{"formula": "VNb₂WO₈", "sg": "Pmmm, orthorhombic", "xc": "MACE-MPA-0 (machine-learned potential)", "remark": "doubtful: it relaxed to a cell whose proportions differ from the given one's by over 8%", "shear modulus (Hill average) [GPa]": 57.19, "Young's modulus (Hill average) [GPa]": 153.1, "highest zone-centre vibration of the computed cell [cm⁻¹]": 629.4, "energy of mixing from WV3O8 and WNb3O8 in the Pmmm structure [meV/atom]": -72.17}
{"formula": "Nb2As3P", "sg": "C2/m", "xc": "MACE-MPA-0 (machine-learned potential)", "shear modulus (Hill average) [GPa]": 74.28, "Young's modulus (Hill average) [GPa]": 191.3}
{"formula": "PtNiGeSi", "sg": "P21/m", "xc": "PET-OMat-S (machine-learned potential)", "shear modulus (Hill average) [GPa]": 57.08, "Young's modulus (Hill average) [GPa]": 151.0}
{"formula": "Ga2B3N2P3", "sg": "Cm", "xc": "MACE-MPA-0 (machine-learned potential)", "shear modulus (Hill average) [GPa]": 35.58, "Young's modulus (Hill average) [GPa]": 91.89, "highest zone-centre vibration of the computed cell [cm⁻¹]": 743.0}
{"formula": "ordered LiTa₀.₅Nb₀.₅O₃", "sg": "R3, rhombohedral", "xc": "PBE", "shear modulus (Hill average) [GPa]": 67.49, "Young's modulus (Hill average) [GPa]": 168.4, "energy of mixing from LiTaO3 and LiNbO3 in the R3c structure [meV/atom]": 2.107, "Poisson's ratio (Hill average)": 0.248, "longitudinal speed of sound in a polycrystal [km/s]": 5.856, "transverse speed of sound in a polycrystal [km/s]": 3.391}
{"formula": "Ac", "sg": "Fm3̄m, cubic", "xc": "PET-OMat-S (machine-learned potential)", "shear modulus (Hill average) [GPa]": 6.08, "Young's modulus (Hill average) [GPa]": 16.64, "elastic constant C11 [GPa]": 22.43, "elastic constant C12 [GPa]": 20.47, "elastic constant C44 [GPa]": 15.87, "Poisson's ratio (Hill average)": 0.369}
{"formula": "Hf2ZrTiN4", "sg": "P2/m", "xc": "PET-OMat-S (machine-learned potential)", "shear modulus (Hill average) [GPa]": 138.2, "Young's modulus (Hill average) [GPa]": 348.9, "Poisson's ratio (Hill average)": 0.262}
{"formula": "Hf5C2N3", "sg": "I4/mmm", "xc": "PET-MAD-S 1.6 (machine-learned potential)", "shear modulus (Hill average) [GPa]": 160.4, "Young's modulus (Hill average) [GPa]": 387.8, "elastic constant C11 [GPa]": 419.8, "elastic constant C12 [GPa]": 175.7, "elastic constant C13 [GPa]": 74.24, "elastic constant C33 [GPa]": 511.6}
{"formula": "Li₄PCl", "sg": "R3̄m, rhombohedral", "xc": "MACE-MPA-0+D3(BJ) (machine-learned potential)", "shear modulus (Hill average) [GPa]": 17.80, "Young's modulus (Hill average) [GPa]": 43.92, "elastic constant C11 [GPa]": 63.72, "elastic constant C12 [GPa]": 13.36, "elastic constant C13 [GPa]": 11.81, "elastic constant C33 [GPa]": 48.27}
{"formula": "Ga₄Al₂P₃As₃", "sg": "P1, triclinic", "xc": "GFN1-xTB (tight binding)", "shear modulus (Hill average) [GPa]": 31.72, "Young's modulus (Hill average) [GPa]": 80.84, "highest zone-centre vibration of the computed cell [cm⁻¹]": 386.4, "energy of mixing from Al2PAs and Ga2PAs in the R3m structure [meV/atom]": -34.61, "Poisson's ratio (Hill average)": 0.274, "Vickers hardness (empirical estimate) [GPa]": 4.790}
{"formula": "ordered CdTe₀.₇₅S₀.₂₅", "sg": "P4̄3m, cubic", "xc": "CHGNet 0.3.0+D3(BJ) (machine-learned potential)", "shear modulus (Hill average) [GPa]": 1.44, "Young's modulus (Hill average) [GPa]": 4.27, "energy of mixing from CdTe and CdS in the F-43m structure [meV/atom]": 11.28, "Poisson's ratio (Hill average)": 0.486, "longitudinal speed of sound in a polycrystal [km/s]": 3.098, "transverse speed of sound in a polycrystal [km/s]": 0.507}
{"formula": "CoAg", "sg": "P-6m2", "xc": "PET-OMat-S (machine-learned potential)", "shear modulus (Hill average) [GPa]": 43.00, "Young's modulus (Hill average) [GPa]": 115.8, "elastic constant C11 [GPa]": 205.8, "elastic constant C12 [GPa]": 119.4, "elastic constant C13 [GPa]": 69.95, "elastic constant C33 [GPa]": 202.9}
{"formula": "BiSbSTe2", "sg": "R3m", "xc": "PET-MAD-S 1.6+D3(BJ) (machine-learned potential)", "shear modulus (Hill average) [GPa]": 17.40, "Young's modulus (Hill average) [GPa]": 44.42, "elastic constant C11 [GPa]": 69.49, "elastic constant C12 [GPa]": 23.68, "elastic constant C13 [GPa]": 22.34, "elastic constant C33 [GPa]": 36.91}
{"formula": "MgLi₄", "sg": "C2/m, monoclinic", "xc": "SevenNet-0 (machine-learned potential)", "shear modulus (Hill average) [GPa]": 7.96, "Young's modulus (Hill average) [GPa]": 20.85, "experiment": "MgLi4 (alloy, Im-3m): shear modulus 6.6 GPa (298 K, Hill average of elastic constants measured by nanoindentation), Young's modulus 17.8 GPa (298 K, Hill average of elastic constants measured by nanoindentation)"}
{"formula": "Sc2TaNbO8", "sg": "C222", "xc": "MACE-MPA-0 (machine-learned potential)", "shear modulus (Hill average) [GPa]": 48.81, "Young's modulus (Hill average) [GPa]": 132.8, "highest zone-centre vibration of the computed cell [cm⁻¹]": 820.9, "Poisson's ratio (Hill average)": 0.360, "longitudinal speed of sound in a polycrystal [km/s]": 6.677, "transverse speed of sound in a polycrystal [km/s]": 3.122}
{"formula": "InAlPBi", "sg": "Cm, monoclinic", "xc": "r2SCAN+rVV10", "shear modulus (Hill average) [GPa]": 27.42, "Young's modulus (Hill average) [GPa]": 70.69, "Poisson's ratio (Hill average)": 0.289, "longitudinal speed of sound in a polycrystal [km/s]": 4.071, "transverse speed of sound in a polycrystal [km/s]": 2.217, "elastic Debye temperature [K]": 241.3}